Simulation summary

Task: estimate the DFT-PBEsol result for rhombohedral BaMgS2O8 (space group R-3).
Answer: total (electronic + ionic) dielectric constant 8.3

Task: estimate the DFT-r2SCAN result for cubic LaInF6 (space group Fm-3m).
Answer: total (electronic + ionic) dielectric constant 6.0

Task: estimate the r²SCAN+D4 result for monoclinic BaSiP2O8 (space group C2/m) (under an applied pressure of 1.5 GPa).
Answer: total (electronic + ionic) dielectric constant 7.6

Q: What does DFT-PBEsol give for wurtzite BN (shear strain of +3.38% between the [1-100] and [11-20] directions)?
A: The total (electronic + ionic) dielectric constant is 6.9.
Experimentally, unstrained BN (cubic) has a static permittivity of 7.1 (polycrystal, 298 K, hot-pressed compact of crystallites, infrared reflectivity oscillator analysis).

Task: estimate the DFT-r2SCAN result for rhombohedral Cd3Al2Te6 (space group R3).
Answer: total (electronic + ionic) dielectric constant 9.9

Q: What does DFT-r2SCAN give for KIBr2 (space group P63/mmc)?
A: The total (electronic + ionic) dielectric constant is 5.8.

Q: What does DFT-PBEsol give for orthorhombic Ca2InPN4 (space group Pmn21) (remark: doubtful)?
A: The total (electronic + ionic) dielectric constant is 11.8.

Q: What does DFT-PBEsol give for monoclinic CaO2 (space group C2/c) (+2% [010] uniaxial strain)?
A: The total (electronic + ionic) dielectric constant is 9.8.

Q: What does DFT-r2SCAN give for thortveitite-type In2Si2O7 (-2.4% [010] uniaxial strain)?
A: The total (electronic + ionic) dielectric constant is 8.7.

Q: What does DFT-PBEsol give for tetragonal Cd4BeSeTe4 (space group I-4m2) (remark: doubtful)?
A: The total (electronic + ionic) dielectric constant is 11.4.

Q: What does PBEsol+D4 give for AlAs ((111) in-plane biaxial strain of -2%)?
A: The total (electronic + ionic) dielectric constant is 11.2.
Experimentally, unstrained AlAs (F-43m) has a static permittivity of 10.06 (300 K, derived from the measured refractive index).

Q: What does DFT-PBEsol give for orthorhombic Ba2WO5 (space group Pnma) (+3% [001] uniaxial strain)?
A: The total (electronic + ionic) dielectric constant is 50.5.

Q: What does DFT-r2SCAN give for cubic perovskite CsMgCl3 (space group Pm-3m) (at 1 GPa)?
A: The total (electronic + ionic) dielectric constant is 7.5.

Task: estimate the DFT-PBEsol result for monoclinic ScGa2AlN4 (space group P2/m).
Answer: total (electronic + ionic) dielectric constant 45.0

Task: estimate the DFT-PBEsol result for GaAl3P4 (space group P3m1).
Answer: total (electronic + ionic) dielectric constant 11.1

Task: estimate the DFT-r2SCAN result for tetragonal Ba2HFBr2 (space group P-4m2).
Answer: total (electronic + ionic) dielectric constant 8.7

Q: What does r²SCAN+D3(BJ) give for InAl4P5 (space group I-4m2)?
A: The total (electronic + ionic) dielectric constant is 10.0.

Q: What does DFT-PBEsol give for triclinic Bi5SbWO12 (space group P1)?
A: The total (electronic + ionic) dielectric constant is 47.5.

Task: estimate the DFT-PBEsol result for rhombohedral La2AlGaO6 (space group R-3).
Answer: total (electronic + ionic) dielectric constant 28.9

Task: estimate the DFT-PBEsol result for rhombohedral Li2TaBiO6 (space group R3) ((0001) in-plane biaxial strain of +1%).
Answer: total (electronic + ionic) dielectric constant 32.8

Q: What does DFT-PBEsol give for Cd4MgS5 (space group I-4m2)?
A: The total (electronic + ionic) dielectric constant is 9.0.

Task: estimate the DFT-r2SCAN result for orthorhombic Y2ScInN4 (space group Cmmm) ((001) in-plane biaxial strain of -2.4%) (remark: doubtful).
Answer: total (electronic + ionic) dielectric constant 75.8

Task: estimate the DFT-PBEsol result for LiTiPdIn (space group F-43m) (remark: doubtful).
Answer: total (electronic + ionic) dielectric constant 33.0

Q: What does DFT-r2SCAN give for CsK2Rb2F5 (space group C2/m) (-3% uniaxial strain along [001])?
A: The total (electronic + ionic) dielectric constant is 6.6.

Q: What does DFT-r2SCAN give for hexagonal MoO3 (space group P63) ((10-10) in-plane biaxial strain of +1.2%)?
A: The total (electronic + ionic) dielectric constant is 14.6.
In the lab, unstrained MoO3 (Pnma) shows a static permittivity of 18 (298 K, at 1-40 kHz).

Q: What does DFT-PBEsol give for rhombohedral Ga2Al5Sb7 (space group R3m) (remark: doubtful)?
A: The total (electronic + ionic) dielectric constant is 15.0.

Task: estimate the r²SCAN+D3(BJ) result for trigonal BaZnO2 (space group P3121).
Answer: total (electronic + ionic) dielectric constant 13.2

Q: What does DFT-PBEsol give for tetragonal Li2BF5 (space group I41/amd)?
A: The total (electronic + ionic) dielectric constant is 5.9.

Task: estimate the DFT-r2SCAN result for trigonal CaMg7O8 (space group P3m1).
Answer: total (electronic + ionic) dielectric constant 6.1

Task: estimate the DFT-r2SCAN result for cubic CaSiO3 perovskite (space group Pm-3m) (-1% [001] uniaxial strain).
Answer: total (electronic + ionic) dielectric constant 19.7
Experiment gives unstrained CaSiO3 (wollastonite, P-1) a static permittivity of 6 (at 10 kHz).

Task: estimate the DFT-PBEsol result for trigonal LiAg2Al3Te6 (space group P31m) (remark: doubtful).
Answer: total (electronic + ionic) dielectric constant 24.3

Q: What does DFT-PBEsol give for trigonal NaAlMo2O8 (space group P-3m1)?
A: The total (electronic + ionic) dielectric constant is 8.5.